First-principles data

- BaIn2O4 (P21/c), Pm on In's site, site 4e at 0.44 0.25 0.45, in the growth that favours it most: r2SCAN with HSE06 band edges (remark: further charges may be stable) formation energy at the VBM for charge state 0 0.47 eV
- yttrium iron iridium germanide YFeIrGe2 (I-4m2, #119): r2SCAN+SOC magnetic anisotropy constant K 1.76 MJ/m³, anisotropy energy E_ani 0.94 meV per magnetic atom
- barium tin antimonide Ba5Sn2Sb (I4/mcm, #140): r2SCAN meta-GGA magnetic moment 0.00 μ_B/atom
- rhombohedral YOF (R-3m), interstitial Y, in the growth that favours it most: r2SCAN with HSE06 band edges formation energy at the VBM for charge state +1 -0.18 eV
- La-Pt-Zn compound La2Pt2Zn (P4/mbm, #127): r2SCAN meta-GGA asymmetry parameter η of the La EFG tensor 0.39, EFG Vzz (Pt) 22.2 ×10²¹ V/m², asymmetry parameter η of the Pt EFG tensor 0.50
- Sc-Au-Zn compound Sc3Au2Zn2 (Cmmm, #65): r2SCAN meta-GGA EFG Vzz (Au) 15.4 ×10²¹ V/m², asymmetry parameter η of the Au EFG tensor 0.05, magnitude of e²qQ/h at the Au site 204 MHz, frequency of the uppermost Au NQR line 102 MHz
- Zr2Co2Ir2ZnAl (P-4m2): r2SCAN meta-GGA EFG Vzz (Ir) -2.14 ×10²¹ V/m², asymmetry parameter η of the Ir EFG tensor 0.81
- I-42d CuGaS2(101) with a C2/m Ni3Sn4(100) overlayer: r2SCAN+rVV10 (remark: this method failed a lab check: work of separation) work of interfacial separation 1.01 J m⁻²
- marcasite iron(II) disulfide (Pnnm, #58): GW (G0W0@r2SCAN) theoretical E_gap 1.47 eV
- barium gallium niobium oxide Ba2GaNbO6 (Fm-3m, #225), vanadium incorporated on the niobium sublattice, in the growth that favours it most: r2SCAN with HSE06 band edges (remark: further charges may be stable) defect formation energy E^f for a mid-gap Fermi level 1.82 eV
- manganese indium tin carbide Mn4InSnC2 (P-6m2, #187): r2SCAN+SOC magnetic anisotropy constant K 0.56 MJ/m³, anisotropy energy E_ani 0.093 meV per magnetic atom
- CuPS3 (R-3, #148): HSE06 hybrid DFT theoretical E_gap 0.49 eV; vs experiment: CuPS3 (P42/mnm): band gap 2.2 eV (298 K, UV-vis diffuse reflectance)
- lithium osmate (R-3c, #167): r2SCAN meta-GGA EFG Vzz (Os) 2.99 ×10²¹ V/m², asymmetry parameter η of the Os EFG tensor 0.00
- bismuth iridium sulfide BiIrS (P213, #198): r2SCAN meta-GGA e⁻ polaron eff. mass 0.53 m_0
- Mg-Fe-Pt compound MgFePt2 (P4/mmm, #123): r2SCAN+SOC magnetic anisotropy constant K -3.09 MJ/m³, anisotropy energy E_ani -1.1 meV per magnetic atom
- C15H10Cl2O (P-1): r2SCAN+rVV10 shifted to the HSE06 gap νd 8.5
- europium chromium arsenide EuCr2As2 (I4/mmm, #139): r2SCAN+U Neel temperature 885 K, magnetic transition temperature from mean-field theory (MFT) 1330 K, paramagnetic Curie–Weiss temperature 75 K, bandwidth of the spin-wave dispersion 397 meV; vs experiment: Néel temperature 680 K (for Cr, give or take 40, of the Cr moments, by neutron diffraction), Curie-Weiss temperature 19 K (for Eu, in the basal plane, from the magnetic susceptibility, on a single crystal)
- cobalt manganese selenide CoMnSe4 (P2/m, #10): r2SCAN+SOC orbital magnetic moment of manganese with spins along the b axis 0.026 Bohr magnetons, orbital moment of Mn with magnetisation in the [−0.04 0 1] direction 0.025 Bohr magnetons
- CuIn0.5B0.5Se2 (I-42d, #122), random mixed crystal: HSE06 hybrid DFT theoretical band gap bowing parameter 1.99 eV
- calcium gold germanide Ca2AuGe (P21/m, #11): r2SCAN meta-GGA EFG Vzz (Au) 39.2 ×10²¹ V/m², asymmetry parameter η of the Au EFG tensor 0.83, magnitude of e²qQ/h at the Au site 518 MHz, frequency of the uppermost Au NQR line 287 MHz
- CaAgSeF (P4/nmm, #129): HSE06+SOC undoped electrical conductivity over relaxation time at 900 K 3.6e-05 ×10¹⁸ per Ω m s
- Pd-Au compound PdAu (Pmma, #51): r2SCAN meta-GGA EFG Vzz (Au) 1.20 ×10²¹ V/m², asymmetry parameter η of the Au EFG tensor 0.86
- BiScS3 (R3c): HSE06+SOC intrinsic a-axis conductivity per unit relaxation time (σa/τ) at T = 900 K 0.00047 ×10¹⁸ per Ω m s, σcc/τ at zero doping and T = 900 K 0.00058 ×10¹⁸ per Ω m s
- barium hafnium sulfide (Pnma, #62): HSE06+SOC number density of carriers of each sign without doping at 900 K 7e+14 cm^-3